orthorhombic SrMgH4 in Cmc21, #36, substitutional potassium impurity at the strontium site (K_Sr), x_K = 12.5% by MGGAC => computed widest gap near the Fermi level 3.557 eV, computed gap between filled and empty levels 0.000 eV
hexagonal CsCaAt3 in P63/mmc, #194 by HSE06 hybrid DFT => computed widest gap near the Fermi level 3.585 eV, computed gap between filled and empty levels 3.585 eV
cubic hafnium disulfide in Fd-3m, #227, neutral oxygen in an interstitial position (O_i), 24-atom simulation cell by DFT (PBEsol) => computed widest gap near the Fermi level 0.714 eV, computed gap between filled and empty levels 0.714 eV [measured: undoped HfS2 (CdI2-type layered hexagonal, P-3m1): band gap = 2.01 eV (single crystal, 300 K, optical absorption)]
Sr2BN2F in Pnma, P substituting for N (6-fold site), 1 in 16 by HSE06 hybrid DFT => computed widest gap near the Fermi level 3.533 eV, computed gap between filled and empty levels 3.533 eV
trigonal silicon carbide in P3m1, #156, substitutional rhodium impurity at the silicon site (Rh_Si) (site 5 of 5), 1 of 20 replaced by HSE06 hybrid DFT (remark: doubtful: the moment doesn't fit the electron count, so bands are partly filled on this k-mesh) => computed widest gap near the Fermi level 1.171 eV, computed gap between filled and empty levels 0.000 eV, net spin moment of the cell 0.500 μB, largest spin moment on one atom 0.307 μB [measured: undoped SiC (2H, P63mc): band gap = 3.3 eV (indirect)]
orthorhombic CsNa2H3 in Immm, #71, neutral cesium vacancy (V_Cs), 30-atom simulation cell by DFT-LDA => computed widest gap near the Fermi level 2.962 eV, computed gap between filled and empty levels 0.000 eV
triclinic K2WO3S in P-1, #2, substitutional phosphorus impurity at the sulfur site (P_S), 1 of 4 replaced by HISS (remark: doubtful) => computed widest gap near the Fermi level 2.044 eV
monoclinic Mg3Cd5Se8 in Pm, #6, substitutional arsenic impurity at the selenium site (As_Se) (site 6 of 6), 1 of 16 replaced by B1WC (remark: doubtful) => computed widest gap near the Fermi level 1.074 eV
CsPbBr3 in R-3c, Bi substituting for Pb, 1 in 6 by HSE06 hybrid DFT => computed widest gap near the Fermi level 2.114 eV, computed gap between filled and empty levels 0.000 eV
rhombohedral NiPtF6 in R-3, #148 by HSE06 hybrid DFT => computed widest gap near the Fermi level 4.083 eV, computed gap between filled and empty levels 4.083 eV, largest spin moment on one atom 1.781 μB
rhombohedral lutetium(III) telluride in R-3, #148 by HSE06 hybrid DFT => computed widest gap near the Fermi level 1.605 eV, computed gap between filled and empty levels 1.605 eV
AgGaTe2 in I-42d, Nb substituting for Ag, 12.5% Nb by HSE06 hybrid DFT => computed widest gap near the Fermi level 0.622 eV, computed gap between filled and empty levels 0.085 eV [measured: undoped AgGaTe2 (I-42d): band gap = 1.32 eV]
BeCd3Te4 in No. 215, Ag incorporated on the Be sublattice, 1 in 4 by HSE06 hybrid DFT => computed widest gap near the Fermi level 1.820 eV, computed gap between filled and empty levels 0.000 eV
LaBS3 in No. 12, Zn incorporated on the B sublattice, 1 in 8 by HSE06 hybrid DFT => computed widest gap near the Fermi level 2.599 eV, computed gap between filled and empty levels 0.000 eV [measured: undoped LaBS3 (Pna21): band gap = 3.18 eV]
monoclinic Ga2B3N5 in Cm, #8 by DFT (PBEsol) => computed widest gap near the Fermi level 2.845 eV, computed gap between filled and empty levels 2.845 eV
orthorhombic magnesium orthovanadate in Cmce, #64, substitutional antimony impurity at the magnesium site (Sb_Mg) (site 2 of 2), 1 of 6 replaced by HSE06 hybrid DFT => computed widest gap near the Fermi level 1.769 eV, computed gap between filled and empty levels 0.119 eV, net spin moment of the cell 1 μB, largest spin moment on one atom 0.462 μB [measured: undoped Mg3V2O8 (Cmce): optical gap = 3.85 eV (fundamental absorption boundary, optical absorption)]
GaSe in P-6m2, B substituting for Se (site 1 of 2), 1 in 16 by N12-SX => computed widest gap near the Fermi level 1.145 eV, computed gap between filled and empty levels 0.000 eV, largest spin moment on one atom 0.057 μB [measured: undoped GaSe (layered bulk, P-6m2): band gap = 2.1 eV (photoluminescence)]
rhombohedral Ga5Al3N8 in R3m, #160 by GW (G0W0 from r2SCAN) => computed widest gap near the Fermi level 3.687 eV, computed gap between filled and empty levels 3.687 eV
B-type Sc2O3 in C2/m, Pd substituting for Sc (site 3 of 3), 1 in 12 by HISS => computed widest gap near the Fermi level 3.349 eV, computed gap between filled and empty levels 3.349 eV, net spin moment of the cell 1 μB, largest spin moment on one atom 0.626 μB [measured: undoped Sc2O3 (Ia-3): band gap = 6.0 eV (approximate)]
trigonal Hf2SnS4Se2 in P3m1, #156, neutral antisite selenium on the sulfur sublattice (Se_S) (site 4 of 4), 36-atom simulation cell by HSE06+D3(BJ) => computed widest gap near the Fermi level 1.184 eV, computed gap between filled and empty levels 1.184 eV
GdNbO4 in C2/c, Ti substituting for Gd, 1 in 4 by HSE06 hybrid DFT (remark: doubtful) => computed widest gap near the Fermi level 2.528 eV [measured: undoped GdNbO4 (monoclinic fergusonite, C2/c): band gap = 4.93 eV (powder, UV-vis diffuse reflectance)]
monoclinic Mg2Hg3Zn2Te7 in Cm, #8, substitutional antimony impurity at the tellurium site (Sb_Te) (site 5 of 7), x_Sb = 4.76% by HSE06 hybrid DFT => computed widest gap near the Fermi level 1.077 eV, computed gap between filled and empty levels 0.000 eV
cinnabar-type mercury selenide in P3221, #154 by LMBJ => computed widest gap near the Fermi level 1.340 eV, computed gap between filled and empty levels 1.340 eV [measured: HgSe (F-43m): band gap = 0.0 eV (zero-gap material)]
Na2Ga2GeSe6 in Fdd2, neutral Se-on-Ge antisite, 44-atom cell by HSE06 hybrid DFT => computed widest gap near the Fermi level 2.098 eV, computed gap between filled and empty levels 2.098 eV